crystal & symmetry & case & functional & remark & result & measured \\
\hline
YLuTi$_{2}$O$_{6}$ & P$\bar{3}$m1 & - & HSE & doubtful: a missing or small moment may come from starting with too little spin, or none & theoretical bandgap energy 0.0 eV & - \\
Cu$_{2}$GeSe$_{3}$ & Cc & +3.6% shear strain between [100] and [010] & r2SCAN0 & - & theoretical minimum direct band gap 1.236 eV & unstrained Cu2GeSe3 (Cc): band gap 0.81 eV (300 K, optical absorption edge) \\
TiSi$_{3}$VC$_{5}$ & P3m1 & - & LDA & doubtful: it includes the strain energy of another functional's geometry & E$_{form}$ -0.1 eV/atom & - \\
NbCuAl & Imma & - & LDA & - & theoretical bandgap energy 0.0 eV & - \\
RbLiWO$_{4}$ & P31c & - & r²SCAN & doubtful & direction-averaged hole mass m$_{h}$ (harmonic mean) 3.545 m_0 & - \\
SnNi$_{3}$S$_{4}$ & P$\bar{4}$3m & - & r²SCAN & without LO-TO splitting & highest-frequency Γ mode without LO–TO splitting 343 cm⁻¹ & - \\
VGaF$_{3}$ & Pm$\bar{3}$m & -1% biaxial strain in the (001) plane & GGA-PBEsol & - & magnetization M 0.0 μB per atom & - \\
C$_{10}$H$_{10}$O$_{4}$Se$_{2}$ & P$\bar{1}$ & - & HSE06+BSE & - & binding energy of the lowest zero-momentum exciton 1.244 eV; photon energy of the first optically allowed exciton resonance 3.030 eV; refractive index at 589 nm including excitonic effects 2.002 & - \\
Rh$_{5}$NiAl$_{6}$ & Cmmm & - & optB86b-vdW & - & D(E) averaged from about 0.4 eV below to about 0.4 eV above E$_{F}$ 0.404 states/eV per atom & - \\
Eu$_{2}$H$_{3}$Cl & P$\bar{3}$m1 & +0.8% biaxial strain in the (0001) plane & LDA+U & - & magnetization M 2.3 μB per atom & - \\
CrCo$_{4}$Ga$_{3}$ & P4/mmm & at 12 GPa & HISS & - & D(E) averaged from about 0.2 eV below to about 0.2 eV above E$_{F}$ 0.320 states/eV per atom; spin polarization near the Fermi level -26.03 %; maximum local spin moment 2.210 Bohr magnetons & - \\
Y2FeC2 & C2/m & -3% biaxial strain in the (001) plane & PBEsol+DMFT & - & theoretical bandgap energy 0.0 eV & - \\